DFT results

compound  space group  system  functional  remark  result  expt.
Cl1 I3 Pb1 Tl2  Cm, no. 8  -  r2SCAN  doubtful  directional harmonic mean hole mass ⟨1/mh*⟩⁻¹ 1.204 m₀  -
RuPdGaAl  F-43m  -  MACE-MPA-0 (machine-learned potential)  -  V/N 13.9 Å³/atom  -
Al1 Ga1 In2 P2 Sb2  Cm, no. 8  -  r2SCAN  -  V/N 27.2 Å³/atom  -
As1 Ca2 Mg1 P1  Cmc21, no. 36  biaxial ε∥ = +2.4%, (010) plane  WC  -  V/N 25.0 Å³/atom  -
TaPd3  Pmmn  -  r2SCAN  -  lowest ω_opt(Γ) (< 0 if imaginary) 93.54 1/cm  -
Pd1 Pt1 Si4 Zr4  C2/m, no. 12  -  r2SCAN+SOC  -  N(E) within ~0.4 eV of EF 0.528 states/eV per atom; energy relative to the composition-weighted average of Zr2PtSi2 and Zr2PdSi2 in their Immm forms -1.581 meV atom⁻¹  -
MgSnO3 (magnesium metastannate)  Pnma, no. 62  -  MACE-MPA-0 (machine-learned potential)  -  lowest ω_opt(Γ) (< 0 if imaginary) -138.1 1/cm  -
Cu1 F6 O2  P-1, no. 2  external pressure of 1 GPa  LDA  -  net magnetization 0.00 μB per atom  -
Y1 Zn5  P6/mmm, no. 191  -  HSE06  -  N(E) within ~0.2 eV of EF 0.297 states/eV per atom  -
2H-carborundum  P63mc, no. 186  shear strain of +3% between the [1-100] and [0001] directions  GFN1-xTB (tight binding)  -  calculated energy band gap 2.67 eV  unstrained SiC (2H, P63mc): band gap 3.33 eV (indirect, exciton gap)
Ba3Zr2PbO9  P-3m1  -  MACE-MPA-0 (machine-learned potential)  without LO-TO splitting  highest phonon wavenumber at q = 0 (without LO–TO splitting) 725 1/cm  -
Cs2 Se3 Ti1  Cmcm, no. 63  -  r2SCAN  doubtful  electron effective mass m* 0.87 m₀  -
NaBaNb2O6  P4/mmm  -  WC  -  N(E) within ~0.2 eV of EF 0.179 states/eV per atom  -
Al2 Ga1 In1 P4  Amm2, no. 38  biaxial ε∥ = +1%, (001) plane  PBEsol on HSE06 bands + SOC  -  direction-averaged μe at 300 K 388.0 cm2/V·s; electron mobility (strain-plane average, 300 K) 515.8 cm2/V·s; electron drift mobility at 300 K, perpendicular to the strain plane 132.4 cm2/V·s; μh (300 K, directional average) 165.4 cm2/V·s; μh (strain-plane average, 300 K) 181.6 cm2/V·s; hole drift mobility perpendicular to the plane of strain (T = 300 K) 133.1 cm2/V·s  -
Au3 Ba4 Cu1  P-6m2, no. 187  -  r2SCAN  -  E_f -0.53 eV atom⁻¹  -
Cl1 Cs1 F6  R-3m, no. 166  -  LDA  -  K0 22 GPa  -
Al1 Ca1 Pt1 Sr1  R3m, no. 160  -  r2SCAN  -  N(E) within ~0.2 eV of EF 0.718 states/eV per atom; average Fermi velocity 4.634 10⁵ m/s; polarization-averaged intraband plasma energy 4.109 eV; intraband plasma frequency ωp (E ∥ ab) 4.420 eV; ωp ∥ c 3.401 eV; directionally averaged resistivity–mean free path product 16.86 10⁻¹⁶ Ω m²  -
B2 F10 Li3 Na1  C2/m, no. 12  -  r2SCAN  -  V/N 10.6 Å³/atom  -
In2 S2 Se1  Imm2, no. 44  -  PET-OMAD-S (machine-learned potential)  -  E_f -0.51 eV atom⁻¹  -
BaCu2P4  I4/mmm  -  LDA  doubtful: it includes the strain energy of another functional's geometry  E_f -0.49 eV atom⁻¹  -
Cd1 Hg2 In3 Sb3 Se3  Cm, no. 8  -  r2SCAN  -  lowest ω_opt(Γ) (< 0 if imaginary) 20.72 1/cm  -
Ge2 Nb1 W1  P-6m2, no. 187  -  PET-OMAD-S (machine-learned potential)  -  lowest ω_opt(Γ) (< 0 if imaginary) 155.0 1/cm  -
Cr1 Ta5  C2/m, no. 12  +1% strain applied along the [001] axis  r2SCAN  -  distance from tantalum to the furthest atom in its first coordination sphere 3.481 Å; average strain perpendicular to the loading direction -0.337 %  -
Ba3 Nb2 O9 Sr1  P-3m1, no. 164  biaxial ε∥ = -4.5%, (10-10) plane  r2SCAN+D3(BJ)+SOC  -  V/N 14.7 Å³/atom  unstrained Ba3 Nb2 O9 Sr1 (P63/mmc): volume 16.33 Å³/atom (diffraction)
Nb2 Se3  P21/m, no. 11  -  HLE17  -  N(E) within ~0.2 eV of EF 0.461 states/eV per atom  -
NSe  C2/c  at 0.5 GPa  rev-vdW-DF2  -  V/N 18.0 Å³/atom  -
Al3 Co4 Fe1  P4/mmm, no. 123  -  PBEsol+SOC  -  calculated energy band gap 0.00 eV  -
VSi2C3  P3m1  -  rev-vdW-DF2+SOC  -  calculated energy band gap 0.00 eV  -
Ba1 Ca3 Pd1  Pm-3m, no. 221  -  PET-OMAD-S (machine-learned potential)  -  K0 26 GPa  -
Pt1 Ti2  I4/mmm, no. 139  -  r2SCAN  -  lowest ω_opt(Γ) (< 0 if imaginary) 142.5 1/cm; phonon-limited basal-plane resistivity at 300 K 16.66 μΩ cm; phonon-limited resistivity along the c axis at 300 K 28.00 μΩ cm; total EPC strength λ 0.437; electron MFP at 300 K 5.795 nm  -
La1 O8 V2 Y1  I-4m2, no. 119  external pressure of 12 GPa  TM  -  V/N 13.2 Å³/atom  -
Bi1 Fe1 O6 Pb1 Sr1  F-43m, no. 216  -  PBEsol  not the ground state  E_f -1.50 eV atom⁻¹  -